{"formula": "magnesium zinc oxide (MgZn₅O₆)", "sg": "R3", "xc": "TASK", "computed energy band gap [eV]": 2.50}
{"formula": "yttrium gallium aluminum oxide (YGaAl₂O₆)", "sg": "R32", "case": "(0001) in-plane biaxial strain of +3%", "xc": "HSE06@PBE", "computed energy band gap [eV]": 3.75}
{"formula": "As₂O₃", "sg": "Pccn", "observed": "As2O3 (phase not stated): band gap = 4.0 eV", "xc": "PBE+D4", "computed energy band gap [eV]": 2.89}
{"formula": "orthorhombic WTe₂", "case": "uniaxial [010] strain of +2%", "observed": "WTe2 (1T' monolayer, Pmn21): band gap = 0.06 eV (monolayer, film, ARPES)", "xc": "vdW-DF-C09", "computed energy band gap [eV]": 0.00}
{"formula": "ordered LiBr₀.₅Cl₀.₅", "sg": "Imma", "xc": "HSE06@PBE", "computed energy band gap [eV]": 6.46}
{"formula": "intermetallic CoNi₃Al₄", "sg": "P4/mmm", "case": "(001) in-plane biaxial strain of -1.5%", "xc": "PBEsol", "computed energy band gap [eV]": 0.00}
{"formula": "Nb5Si3", "sg": "P63/mcm", "case": "-2% biaxial strain in the (11-20) plane", "observed": "unstrained Nb5Si3 (I4/mcm): band gap = 0 eV (metallic, no gap)", "xc": "LDA", "computed energy band gap [eV]": 0.00}
{"formula": "ruthenium platinum nickel silicide (Ru₂PtNi₂Si₁₀)", "sg": "R3m", "xc": "vdW-DF-C09", "computed energy band gap [eV]": 0.00}